BaPbMnO₄ in I4mm
functional: MACE-MPA-0 (machine-learned potential)
highest zone-center phonon frequency of the computed cell: 453.8 cm⁻¹

SrCaCoMoO₆ in P4₂/m
functional: SevenNet-l3i5 (machine-learned potential)
highest zone-center phonon frequency of the computed cell: 774.8 cm⁻¹
energy relative to the ordered I4̄ structure: 5.457 meV/atom

Ag₂GeSiTe₄ in Aem2
functional: MACE-MPA-0 (machine-learned potential)
highest zone-center phonon frequency of the computed cell: 288.8 cm⁻¹
energy relative to the ordered Fmm2 structure: 13.86 meV/atom

K2TeI2Br2 in Amm2
functional: PET-OMAD-S (machine-learned potential)
highest zone-center phonon frequency of the computed cell: 172.7 cm⁻¹
energy relative to the ordered Fmmm structure: 13.67 meV/atom

manganous oxide in R3̄m, (0001) in-plane biaxial strain of -3.6%, no out-of-plane cell relaxation
functional: PBEsol
highest zone-center phonon frequency of the computed cell: 464.4 cm⁻¹
largest on-site spin moment: 3.881 Bohr magnetons
strain-induced change in total energy: 37.31 meV/atom
measured: unstrained MnO (R-3m): ordered moment 4.61 μB (for Mn, 2 K, neutron powder diffraction)

FrRb2TaTe4 in P-42c, P222 order with 33% unlike pairs
functional: PET-MAD-S 1.6 (machine-learned potential)
highest zone-center phonon frequency of the computed cell: 216.3 cm⁻¹
energy relative to the ordered I4̄2m structure: 8.737 meV/atom

P in Pa-3
functional: r2SCAN+D3(BJ)
highest zone-center phonon frequency of the computed cell: 793.8 cm⁻¹

CsKCuBrCl6 in P4/nmm
functional: MACE-MPA-0 (machine-learned potential)
highest zone-center phonon frequency of the computed cell: 350.5 cm⁻¹
energy relative to the ordered I4̄m2 structure: -4.517 meV/atom

Ti₂RuNi₂Si₅ in I4mm, I4mm ordered phase, 69% dissimilar pairs
functional: SevenNet-l3i5 (machine-learned potential)
remark: doubtful: it relaxed to a cell whose proportions differ from the given one's by over 8%
highest zone-center phonon frequency of the computed cell: 369.2 cm⁻¹
energy relative to the ordered P4/mmm structure: 43.02 meV/atom

Rb₂CdGeSe₄ in C2
functional: SevenNet-0+D3(BJ) (machine-learned potential)
remark: doubtful: it relaxed to a cell whose proportions differ from the given one's by over 8%
highest zone-center phonon frequency of the computed cell: 297.6 cm⁻¹
relative energy vs. the I4̄ ordering with 100% heteroatomic pairs: 29.44 meV/atom

LiTiPtGa in P4̄3m
functional: PET-OMAD-S (machine-learned potential)
highest zone-center phonon frequency of the computed cell: 480.1 cm⁻¹
energy relative to the ordered F4̄3m structure: 234.2 meV/atom

Sn₃SSeTe in C2, C2 ordered phase, 71% dissimilar pairs
functional: PET-OMAD-S (machine-learned potential)
remark: doubtful
highest zone-center phonon frequency of the computed cell: 159.5 cm⁻¹
energy relative to the ordered Imm2 structure: -2.218 meV/atom

Cd₂SnZn₂Te₅ in Cm, Cm ordered phase, 53% dissimilar pairs
functional: PET-MAD-S 1.6 (machine-learned potential)
highest zone-center phonon frequency of the computed cell: 180.6 cm⁻¹
energy relative to the ordered Imm2 structure: -1.637 meV/atom

RuPd₃Ir₂Si₃ in Imm2
functional: PET-OMat-S (machine-learned potential)
highest zone-center phonon frequency of the computed cell: 399.8 cm⁻¹
energy relative to the ordered Amm2 structure: 2.599 meV/atom

KNaMnH₆ in P4/nmm
functional: PET-OMat-S (machine-learned potential)
highest zone-center phonon frequency of the computed cell: 1756 cm⁻¹
energy relative to the ordered F4̄3m structure: -10.23 meV/atom

BeZrIrAl in P4̄3m
functional: PET-OMat-S (machine-learned potential)
highest zone-center phonon frequency of the computed cell: 459.0 cm⁻¹
energy relative to the ordered F4̄3m structure: 108.6 meV/atom

Na₂MnF₄ in Fmmm
functional: MACE-MPA-0+D3(BJ) (machine-learned potential)
highest zone-center phonon frequency of the computed cell: 518.1 cm⁻¹

Cu2SiS3 in Cm
functional: PET-MAD-S 1.6 (machine-learned potential)
highest zone-center phonon frequency of the computed cell: 561.9 cm⁻¹
energy relative to the ordered Cc structure: 134.6 meV/atom

In₂AsPS₆ in Pmmn
functional: PET-OMAD-S (machine-learned potential)
highest zone-center phonon frequency of the computed cell: 609.1 cm⁻¹
energy relative to the ordered Imm2 structure: 0.683 meV/atom

Hf₂TiVO₈ in Pmmm
functional: SevenNet-l3i5 (machine-learned potential)
highest zone-center phonon frequency of the computed cell: 804.7 cm⁻¹
energy relative to the ordered Imm2 structure: 13.91 meV/atom

LaBiAl₂O₆ in Imm2
functional: MACE-MPA-0 (machine-learned potential)
highest zone-center phonon frequency of the computed cell: 721.6 cm⁻¹

Pb₂CdSnS₄ in Imm2
functional: PET-MAD-S 1.6 (machine-learned potential)
highest zone-center phonon frequency of the computed cell: 259.1 cm⁻¹
energy relative to the ordered P4mm structure: 6.358 meV/atom

CsAg2OCl in P4/mmm
functional: LDA
highest zone-center phonon frequency of the computed cell: 462.1 cm⁻¹

BaSrZr₂O₆ in Pmma, Pmma ordered phase, 67% dissimilar pairs
functional: MACE-MPA-0 (machine-learned potential)
highest zone-center phonon frequency of the computed cell: 745.4 cm⁻¹
energy relative to the ordered Imm2 structure: 3.969 meV/atom